DFT results

crystal & space group & system & method & result & experiment \\
\hline
trigonal In$_{2}$N$_{6}$Sc$_{3}$Y & No. 156 & +4.5% equibiaxial strain in (10-10), other strain components zero & HSE06 & calculated smallest direct gap 1.951 eV; energy relative to the unstrained cell 67.69 meV/atom; mean in-plane stress, positive in tension 17.78 GPa & - \\
trigonal AlGa$_{2}$N$_{3}$ & No. 156 & external pressure of 5 GPa & B1WC & calculated smallest direct gap 3.713 eV & AlGa2N3 (alloy, P63mc): band gap = 4.09 eV (film, photoluminescence peak) \\
hexagonal Ag$_{2}$Rb$_{2}$SeTe & No. 187 & - & r2SCAN0 & calculated smallest direct gap 1.660 eV & - \\
orthorhombic AuCs$_{2}$F & No. 63 & - & HSE06 & calculated smallest direct gap 0.655 eV & - \\
monoclinic Al$_{2}$InP$_{2}$Sb & No. 8 & +1.2% uniaxial strain parallel to [100] & AM05 & calculated smallest direct gap 1.033 eV & - \\
tetragonal LaNaO$_{4}$Zr & No. 129 & - & HSE06 & calculated smallest direct gap 5.020 eV & - \\
rhombohedral AlGeSe & No. 166 & - & r2SCAN0 & calculated smallest direct gap 2.380 eV & - \\
rhombohedral InLaTe$_{2}$ & No. 160 & - & RS-DDH & calculated smallest direct gap 1.962 eV & - \\
ZnSnPAs & I212121 & - & HSE12 & calculated smallest direct gap 1.430 eV & - \\
I-Cu$_{2}$S$_{4}$W & - & - & optB88-vdW & calculated smallest direct gap 1.763 eV & - \\
rhombohedral CdPb$_{3}$Se$_{2}$Te$_{2}$ & No. 160 & - & HSE06 & calculated smallest direct gap 1.105 eV & - \\
triclinic AsB$_{6}$P$_{3}$Sb$_{2}$ & No. 1 & - & HSE06 & calculated smallest direct gap 1.603 eV & - \\
Be2PN3 & Cmc21 & -0.75% uniaxial strain along [001] & rMS-RPBEl & calculated smallest direct gap 5.424 eV & - \\
tetragonal NaRbS & No. 129 & - & rSCAN & calculated smallest direct gap 2.950 eV & - \\
rutile GeO2 & P42/mnm & +1% biaxial strain in the (110) plane & GLLB-SC & calculated smallest direct gap 3.274 eV & unstrained GeO2 (rutile, P42/mnm): band gap = 4.68 eV (10 K, optical absorption) \\
orthorhombic AsGa$_{4}$PSb$_{2}$ & No. 25 & - & HISS+SOC & calculated smallest direct gap 0.874 eV & - \\